We ran PET-MAD-S 1.6 (machine-learned potential) on InGaAl₂Sb₂As₂ (Cm, monoclinic) (+1.2% uniaxial strain parallel to [010]) (remark: without LO-TO splitting) and found that its highest zone-center phonon frequency is 336 cm-1.
We ran GGA-PBEsol on Hg₈SSe₇ (P3m1, trigonal) (remark: without LO-TO splitting) and found that its highest zone-center phonon frequency is 246 cm-1.
When PbTiO₃ (P2₁/m, monoclinic) (biaxially strained by +3% in the (100) plane) is calculated with GGA-PBEsol (remark: without LO-TO splitting), the highest zone-center phonon frequency is 795 cm-1. Measurements on unstrained PbTiO3 (tetragonal perovskite, P4mm) find a highest zone-centre phonon of 626.8 cm⁻¹ (ceramic, 300 K, unpolarised Raman).
We ran r²SCAN on Ca₂RuZn₆ (P3̄m1, trigonal) and found that its formation energy is -0.22 eV/atom.
When CdHgSe₂ (R3m, rhombohedral) is calculated with PET-MAD-S 1.6 (machine-learned potential), the volume is 29.3 Å³/atom.
We ran HSE on LiSr₂CuO₄ (P4/mmm, tetragonal) (lattice fixed to that of LiSr₂AgO₄) (remark: without LO-TO splitting) and found that its highest zone-center phonon frequency is 563 cm-1.
When Ag₇Cu (Fm3̄m, cubic) is calculated with LAK, the calculated band gap is 0.00 eV.
When MgYAu₄ (F4̄3m, cubic) is calculated with PET-OMat-S (machine-learned potential), the shear modulus (Hill average) is 25.36 GPa, the Young's modulus (Hill average) is 70.18 GPa, the elastic constant C11 is 123.6 GPa, the elastic constant C12 is 88.87 GPa, the elastic constant C44 is 32.67 GPa and the Poisson's ratio (Hill average) is 0.384.
When Sn₅S₂Se₂Te (R3m, rhombohedral) is calculated with optB88-vdW (remark: doubtful: the gap is so narrow that the bands may be inverted), the hole mass (harmonic mean over directions) is 0.187 m_e.
We ran GGA-PBEsol on cubic NiP2 (Pa-3) (remark: without LO-TO splitting) and found that its highest zone-center phonon frequency is 474 cm-1.
When CaTaNO₂ (P4mm, tetragonal) is calculated with GGA-PBEsol (remark: without LO-TO splitting), the highest zone-center phonon frequency is 774 cm-1.
We ran r²SCAN on CsHS₃ (P2₁, monoclinic) and found that its mean electron effective mass is 1.09 m_e.